We ran r2SCAN on Si in Ia-3 (+0.5% biaxial strain in the (110) plane) and found that its volume is 18.5 Å³/atom. As measured, unstrained Si (Ia-3) has a volume of 18.26 Å³/atom (diffraction).
We ran r2SCAN on TaWNb$_{2}$C$_{4}$ in Pmm2, #25 and found that its phonon-limited resistivity at 300 K is 73.0 μΩ cm.
We ran HSE06 on silver hexathiohypodiphosphate in Imm2, #44 and found that its computed band gap is 0.00 eV.
When HfZrSnS$_{6}$ in Cm, #8 (biaxial ε$_{∥}$ = +1%, (001) plane) is calculated with PET-MAD-S 1.6+D3(BJ) (machine-learned potential), the energy relative to the unstrained cell is 2.000 meV/atom and the mean in-plane stress, positive in tension is 1.434 GPa.
We ran PBEsol on SrTiPt$_{2}$Ga in I$\bar{4}$m2, #119 ((001) biaxial strain, ε$_{∥}$ = -1.5%, ε$_{⊥}$ = 0) (remark: without LO-TO splitting) and found that its highest zone-center phonon frequency is 259 cm-1.
We ran r2SCAN on Si$_{2}$SeO$_{3}$ in C2, #5 and found that its density is 2.888 g/cm³, its mean distance to the nearest neighbour is 1.723 Å, its lattice constant a is 8.849 Å, its lattice constant b is 4.866 Å, its lattice constant c is 5.559 Å and its β of the conventional cell is 118.4 °.
When Pd2PtAl3 in P4/mmm is calculated with PBEsol (remark: without LO-TO splitting), the highest zone-center phonon frequency is 327 cm-1.
When LaAu in Cmcm (on the lattice of LaNi) is calculated with PBEsol, the density of states within about 0.2 eV of the Fermi level is 0.815 states/eV per atom, the mean Fermi velocity is 3.942 10⁵ m/s, the Drude plasma energy (mean over directions) is 4.466 eV and the resistivity times mean free path, ρλ (mean over directions) is 12.55 10⁻¹⁶ Ω m².
When Li$_{2}$Nb$_{2}$Se$_{3}$S in P3m1, #156 (uniaxial ε_[11$\bar{2}$0] = +3%, ε$_{⊥}$ = 0) is calculated with HSE06 (remark: without LO-TO splitting), the highest zone-center phonon frequency is 410 cm-1.
When ordered CGe$_{3.5}$Si$_{1.5}$ in P3m1, #156 is calculated with PBEsol, the computed band gap is 0.00 eV.
When ScTiInAl in I4/mmm, #139 is calculated with PBEsol+DMFT, the largest lasting moment of a d shell in the paramagnet is 0.847 μB, the largest instantaneous moment of a d shell is 1.791 μB and the mass enhancement of the quasiparticles is 1.843.
When 15R-zinc sulfide (biaxial ε$_{∥}$ = +1.5%, (0001) plane) is calculated with r2SCAN, the lowest optical phonon at the zone centre (negative if imaginary) is 50.02 cm⁻¹.